Crystal	Space group	Case	Theory	Remark	Volume [Å³/atom]	experiment
cubic RhIn2	Fm-3m	-	hybrid DFT (HSE06)	-	21.0	-
monoclinic In2Ga2STeSe2	Pm	-	HSE06+D3(BJ)	-	26.5	-
HfMo	Cmme	-	optPBE-vdW	-	18.8	-
rhombohedral TaV2MoO6	R3	at p = 5 GPa	hybrid DFT (HSE06)	doubtful	10.9	-
L12 HfPt3	Pm-3m	-0.75% biaxial strain in the (001) plane	DFT (PBEsol)	-	15.7	unstrained HfPt3 (P63/mmc): volume = 15.83 Å³/atom (diffraction)
Mo3Co3Al2	R32	at 8 GPa	PET-OMat-S (machine-learned potential)	-	13.0	-
hexagonal ZnS	P6_3mc	at p = 5 GPa	DFT (PBEsol)	-	18.2	ZnS (8-layer polytype, P63mc) at ambient pressure: volume = 19.71 Å³/atom (diffraction)
Nb2Ag	C2/m	-	DFT (PBEsol)	-	17.1	-
monoclinic RbLiZnS2	C2/c	+1.5% (100) biaxial strain	OFR2	-	22.0	-
tetragonal Zr2Sn	I4/mcm	-	DFT (PBEsol)	-	22.2	-
rhombohedral RbScSe2	R-3m	-	r2SCAN+D3(BJ)-ATM	-	27.2	-
tetragonal MoPt2Zn	P4/mmm	-	hybrid DFT (HSE06)	-	14.6	-
rock-salt AlP	Fm-3m	-	rSCAN	-	16.0	-
Rb3K3OSe2	Fmm2	-	r2SCAN+D3(BJ)-ATM	-	30.4	-
rhombohedral KAgCl2	R-3m	-	DFT (PBEsol)	-	36.9	-
tetragonal Co4Al3GaGe4	I4mm	-	AM05	-	13.9	-
rhombohedral CaScS2	R-3m	-	DFT (PBEsol)	-	19.2	-
tetragonal CsBaCl3	P4/mbm	-	PBEsol+D3	-	38.1	-
tetragonal Ir4Co	I4/m	-	hybrid DFT (HSE06)	-	13.7	-
Si-III	-	+0.5% (110) biaxial strain	PET-OMat-S (machine-learned potential)	-	18.5	unstrained Si (Ia-3): volume = 18.26 Å³/atom (diffraction)
cubic CdHfF6	Fm-3m	-	hybrid DFT (HSE06)	-	18.9	-
trigonal LaAl2Si2	P-3m1	-	PBEsol+D3	-	20.9	-
tetragonal In3AlSb4	I-42m	-	PET-OMAD-S (machine-learned potential)	-	33.1	-
tetragonal Cu6Zn2N	P4/mmm	-	DFT (PBEsol)	-	11.7	-
cubic PdCuSn2	Fm-3m	-	DFT (r2SCAN)	-	18.7	-
hexagonal Cu6GaGe	P-6m2	-	SevenNet-0 (machine-learned potential)	-	12.7	-
MnFeZn4	P4/mmm	-	DFT (r2SCAN)	-	13.6	-
orthorhombic Hf2TaVC4	Cmmm	-	DFT (PBEsol)	-	11.0	-
Sn4SSe3	R-3m	-2.4% uniaxial strain along [1-100]	DFT (PBEsol)	-	25.4	-
Ag2ZnCd	I-4m2	-	SOGGA11	-	18.6	-
BaNiSe3	P63/mmc	-	DFT (r2SCAN)	-	24.6	-
tetragonal Ru2Ni	I4/mmm	-	optB86b-vdW	-	12.7	-